1. TaNbC2 (C2/m): DFT (PBEsol) atomic volume 12.9 Å³/atom
2. Sc3Ga2N5 (I-4m2), -3.6% biaxial strain in the (001) plane, other dimensions held: PET-MAD-S 1.6+D3(BJ) (machine-learned potential) total energy per atom referenced to zero strain 39.00 meV/atom, avg. in-plane stress (+ = tension) -14.38 GPa
3. intermetallic Mo4IrRhAl6 (P-3m1): r2SCAN meta-GGA enthalpy of formation -0.48 eV per atom
4. R-Nb2O5, -1% biaxial strain in the (010) plane: HSE06 hybrid DFT atomic volume 13.7 Å³/atom [experiment: unstrained Nb2O5 (C2/m): volume 14.64 Å³/atom (diffraction)]